First-principles data

Formula & Symmetry & System & Functional & Remark & Magnetic moment [μB per atom] & expt. \\
\hline
B2 Fe1 Ni2 Pd1 & Fmm2 & - & r2SCAN+rVV10 & not the ground state & 0.48 & - \\
Mn8CN & Fm-3m & - & TPSS & - & 2.35 & - \\
Co2 Cr1 Ni2 & C2/m & - & PBEsol+SOC & doubtful & 0.45 & - \\
Co3Pt3Ni2 & Fmmm & - & N12 & - & 0.97 & - \\
Ag1 Pd1 Ti2 & Fm3̄m & in the Sc₂PdAg lattice & LDA & - & 0.14 & - \\
Al2 Fe1 Ir2 Pt1 Ti2 & P4̄m2 & - & r2SCAN & - & 0.11 & - \\
Ag1 In1 Mn1 Te3 & P1 & +1.5% (100) biaxial strain & WC & - & 0.00 & - \\
Cr2 Rh9 V1 & P3̄m1 & - & PBEsol+SOC & - & 0.22 & - \\
Al1 Cu1 Ni1 Zn1 & F4̄3m & in the PdCuZnAl lattice & r2SCAN & - & 0.00 & - \\
Er1 Lu1 O8 V2 & I4̄ & - & PBEsol & - & 0.25 & - \\
L12 CrPt₃ & Pm3̄m & -1.5% (001) biaxial strain & LDA & - & 0.65 & unstrained Cr0.25Pt0.75 (Pm-3m): saturation moment per atom 0.63 μB (spontaneous magnetization) \\
Ca1 I6 Mg1 V1 & P312 & +1% (0001) biaxial strain & HSE06+D3 & - & 0.33 & - \\